First-principles data

r2SCAN meta-GGA run on hexagonal LiO, starting from the P63/mmc structure finished: lattice constant a = 3.105 Å, lattice constant c = 7.580 Å, density = 2.408 g/cm³, mean distance to the nearest neighbour = 1.786 Å, shortest distance from Li to another atom = 1.950 Å [expt.: a = 3.183, c = 7.726 Å (diffraction), density = 2.31 g/cm³ (hexagonal, 298 K)]
r2SCAN+D3(BJ) run on C₂₀H₁₆Br₄FeS₈Se₈ (P-1), biaxially strained by -0.8% in the (010) plane finished: lattice constant a = 6.604 Å, lattice constant b = 8.190 Å, lattice constant c = 32.95 Å, density = 2.841 g/cm³, mean distance to the nearest neighbour = 1.460 Å, shortest distance from Fe to its first shell of neighbours = 2.342 Å
r2SCAN meta-GGA run on Pt₅Ag₃ intermetallic (Amm2), biaxially strained by -0.5% in the (001) plane finished: lattice constant a = 2.761 Å, lattice constant b = 16.06 Å, lattice constant c = 5.703 Å, density = 17.06 g/cm³, mean distance to the nearest neighbour = 2.746 Å, shortest distance from Ag to its first shell of neighbours = 2.739 Å
r2SCAN meta-GGA run on Li₂CaAg₂As₂ (lithium calcium silver arsenide) (R-3m) finished: lattice constant a = 4.445 Å, lattice constant c = 23.07 Å, density = 5.293 g/cm³, mean distance to the nearest neighbour = 2.688 Å, shortest distance from Ag to its first shell of neighbours = 2.599 Å, longest distance from Ag to its first shell of neighbours = 2.736 Å
r2SCAN meta-GGA run on kesterite Cu₂ZnGeTe₄ finished: lattice constant a = 6.023 Å, lattice constant c = 11.99 Å, density = 5.922 g/cm³, mean distance to the nearest neighbour = 2.579 Å [expt.: Cu2ZnGeTe4 (stannite, I-42m): density = 6.067 g/cm³ (300 K, X-ray)]
DFT (PBEsol) run on MnPt3Ni4 (P4/mmm), +1% biaxial strain in the (001) plane (remark: not the ground state) finished: lattice constant a = 2.712 Å, lattice constant c = 13.68 Å, density = 14.44 g/cm³, mean distance to the nearest neighbour = 2.547 Å, shortest distance from Pt to its first shell of neighbours = 2.594 Å, longest distance from Pt to its first shell of neighbours = 2.712 Å
r2SCAN meta-GGA run on Mn₂NiMoO₆ (manganese nickel molybdenum oxide) (R3), at 6 gigapascals (remark: doubtful) finished: lattice constant a = 4.997 Å, lattice constant c = 13.90 Å, density = 5.973 g/cm³, mean distance to the nearest neighbour = 1.947 Å, shortest distance from O to its first shell of neighbours = 1.897 Å, longest distance from O to its first shell of neighbours = 2.157 Å
r2SCAN meta-GGA run on MoPd₄Ag intermetallic (Pmmm), biaxially strained by +2.4% in the (010) plane finished: lattice constant a = 2.831 Å, lattice constant b = 3.883 Å, lattice constant c = 8.499 Å, density = 11.19 g/cm³, mean distance to the nearest neighbour = 2.732 Å, shortest distance from Mo to its first shell of neighbours = 2.725 Å
DFT (PBEsol) run on Fe₅Co₆In intermetallic (Immm) finished: lattice constant a = 4.016 Å, lattice constant b = 5.752 Å, lattice constant c = 12.06 Å, density = 8.914 g/cm³, mean distance to the nearest neighbour = 2.405 Å, shortest distance from Fe to its first shell of neighbours = 2.379 Å
r2SCAN meta-GGA run on BaCuN (barium copper nitride) (C2/c) finished: lattice constant a = 14.40 Å, lattice constant b = 5.571 Å, lattice constant c = 9.500 Å, density = 5.763 g/cm³, mean distance to the nearest neighbour = 2.168 Å, β of the conventional cell = 102.9 ° [expt.: a = 14.462, b = 5.57, c = 9.478 Å (on the paper's own axes)]
r2SCAN meta-GGA run on Ti2MoCo (Fm-3m) finished: lattice constant a = 6.103 Å, density = 7.321 g/cm³, mean distance to the nearest neighbour = 2.643 Å
HSE06 hybrid DFT run on Sb₂S₃ (R-3c), at 1 gigapascals finished: lattice constant a = 7.507 Å, lattice constant c = 16.72 Å, density = 4.146 g/cm³, mean distance to the nearest neighbour = 2.537 Å, shortest distance from Sb to its first shell of neighbours = 2.537 Å, longest distance from Sb to its first shell of neighbours = 3.051 Å [expt.: Sb2S3 (orthorhombic, Pnma) at ambient pressure: density = 4.64 g/cm³]
r2SCAN meta-GGA run on TiNiCu4Al2 (Pmmm), +1% biaxial strain in the (010) plane finished: lattice constant a = 3.498 Å, lattice constant b = 5.276 Å, lattice constant c = 5.559 Å, density = 6.712 g/cm³, mean distance to the nearest neighbour = 2.576 Å, shortest distance from Cu to its first shell of neighbours = 2.557 Å
PBE+U run on Gd3Pd6Sb5 (Pmmn) finished: lattice constant a = 4.428 Å, lattice constant b = 13.33 Å, lattice constant c = 10.21 Å [expt.: a = 4.397, b = 13.293 Å (X-ray diffraction, on the paper's own axes)]
r2SCAN meta-GGA run on Zr5NbC5 (C2/m), +1.5% uniaxial strain along [001] finished: lattice constant a = 10.39 Å, lattice constant b = 4.651 Å, lattice constant c = 6.707 Å, density = 6.591 g/cm³, mean distance to the nearest neighbour = 2.285 Å, shortest distance from C to its first shell of neighbours = 2.254 Å
HSE06 hybrid DFT run on NaCuCdS₂ (sodium copper cadmium sulfide) (P3m1) finished: lattice constant a = 3.994 Å, lattice constant c = 7.372 Å, density = 4.289 g/cm³, mean distance to the nearest neighbour = 2.528 Å, shortest distance from Cd to its first shell of neighbours = 2.542 Å, longest distance from Cd to its first shell of neighbours = 2.563 Å
r2SCAN+D3(BJ) run on C₂₈H₁₄Cl₂N₄ (P-1) finished: lattice constant a = 7.215 Å, lattice constant b = 7.984 Å, lattice constant c = 9.737 Å, density = 1.555 g/cm³, mean distance to the nearest neighbour = 1.201 Å, shortest distance from N to its first shell of neighbours = 1.169 Å
r2SCAN meta-GGA run on RuTi₂O₆ (ruthenium titanium oxide) (P312), biaxially strained by +0.75% in the (0001) plane finished: lattice constant a = 4.965 Å, lattice constant c = 4.385 Å, density = 5.194 g/cm³, mean distance to the nearest neighbour = 1.973 Å, shortest distance from Ru to its first shell of neighbours = 1.990 Å, longest distance from Ru to its first shell of neighbours = 1.990 Å
HSE06+D3 run on Cl (Cmce), +2.25% uniaxial strain along [100] finished: lattice constant a = 6.891 Å, lattice constant b = 4.405 Å, lattice constant c = 8.435 Å, density = 1.839 g/cm³, mean distance to the nearest neighbour = 1.971 Å, shortest distance from Cl to its first shell of neighbours = 1.971 Å [expt.: Cl (Cmce): a = 6.18, b = 4.417, c = 8.171 Å (55 K, diffraction, on the paper's own axes); unstrained Cl2 (orthorhombic, Cmce): density = 2.09 g/cm³]
HSE06 hybrid DFT run on ordered GeSe₀.₂₅Te₀.₇₅ (Cm) finished: lattice constant a = 11.95 Å, lattice constant b = 8.222 Å, lattice constant c = 4.334 Å, density = 5.884 g/cm³, mean distance to the nearest neighbour = 2.709 Å, β of the conventional cell = 93.89 °
HSE06+D3 run on Ge₂H₆O₂S (Cmcm) (remark: doubtful: two programs disagree under rVV10) finished: lattice constant a = 7.797 Å
r2SCAN meta-GGA run on NiGe (nickel germanide) (P2₁3), +1% uniaxial strain parallel to [111] finished: lattice constant a = 4.676 Å, density = 8.534 g/cm³, mean distance to the nearest neighbour = 2.429 Å, shortest distance from Ni to its first shell of neighbours = 2.423 Å, longest distance from Ni to its first shell of neighbours = 2.898 Å, mean transverse strain = -0.343 %
rVV10 run on C₁₆H₂₂N₂O₄S (P1), at 4 gigapascals finished: lattice constant a = 4.876 Å, lattice constant b = 5.352 Å, lattice constant c = 14.93 Å, density = 1.606 g/cm³, mean distance to the nearest neighbour = 1.152 Å, shortest distance from H to its first shell of neighbours = 1.026 Å [expt.: C16H22N2O4S (P1): a = 5.207, b = 5.876, c = 15.339 Å (single crystal, 173 K, single-crystal X-ray diffraction, on the paper's own axes)]
HSE06 hybrid DFT run on ordered Ba₀.₅Sr₀.₅Ca₂P₂ (C2/m) finished: lattice constant a = 17.40 Å, lattice constant b = 4.738 Å, lattice constant c = 8.199 Å, density = 2.837 g/cm³, mean distance to the nearest neighbour = 2.942 Å, β of the conventional cell = 118.1 °
r2SCAN meta-GGA run on PdNi₅Te₆Se₂ (R3m) finished: lattice constant a = 7.429 Å, lattice constant c = 18.60 Å, density = 7.416 g/cm³, mean distance to the nearest neighbour = 2.465 Å, shortest distance from Ni to its first shell of neighbours = 2.342 Å, longest distance from Ni to its first shell of neighbours = 2.591 Å
DFT (PBEsol) run on MnFe₂Sn intermetallic (P4/mmm) finished: lattice constant a = 4.047 Å, lattice constant c = 6.221 Å, density = 9.303 g/cm³, mean distance to the nearest neighbour = 2.548 Å
rVV10 run on C₂₂H₁₂N₂O₂S (P-1), at 1.5 gigapascals finished: lattice constant a = 6.824 Å, lattice constant b = 10.29 Å, lattice constant c = 10.43 Å, density = 1.714 g/cm³, mean distance to the nearest neighbour = 1.206 Å, shortest distance from H to its first shell of neighbours = 1.081 Å [expt.: C22H12N2O2S (P-1): a = 7.175, b = 10.612, c = 10.682 Å (173.1 K, X-ray diffraction, on the paper's own axes)]
r2SCAN meta-GGA run on ordered La₄AlSbSe₀.₅S₁.₅ (C2/m) finished: lattice constant a = 15.34 Å, lattice constant b = 8.663 Å, lattice constant c = 8.950 Å, density = 5.432 g/cm³, mean distance to the nearest neighbour = 3.072 Å, β of the conventional cell = 125.5 °
HSE06+D3 run on ordered Ga₀.₆₂₅Al₀.₃₇₅Te₀.₃₇₅Se₀.₆₂₅ (P3m1) finished: lattice constant a = 3.876 Å, lattice constant c = 33.77 Å, density = 4.563 g/cm³, mean distance to the nearest neighbour = 2.501 Å, shortest distance from Te to its first shell of neighbours = 2.611 Å, longest distance from Te to its first shell of neighbours = 2.613 Å
r2SCAN meta-GGA run on Nb₂WSi₃C₆ (P3m1), -1% uniaxial strain parallel to [1-100] finished: lattice constant a = 3.163 Å, lattice constant c = 16.43 Å, density = 6.096 g/cm³, mean distance to the nearest neighbour = 1.949 Å, shortest distance from Si to its first shell of neighbours = 1.902 Å, longest distance from Si to its first shell of neighbours = 1.928 Å
DFT (PBEsol) run on LaNi₂S₄ (lanthanum nickel sulfide) (I4₁/a), non-spin-polarized finished: lattice constant a = 6.714 Å, lattice constant c = 11.47 Å, density = 4.940 g/cm³, mean distance to the nearest neighbour = 2.274 Å
r2SCAN meta-GGA run on CoIn8 (P-62m), +0.75% biaxial strain in the (0001) plane finished: lattice constant a = 7.849 Å, lattice constant c = 3.971 Å, density = 7.660 g/cm³, mean distance to the nearest neighbour = 2.814 Å, shortest distance from In to its first shell of neighbours = 2.716 Å, longest distance from In to its first shell of neighbours = 3.225 Å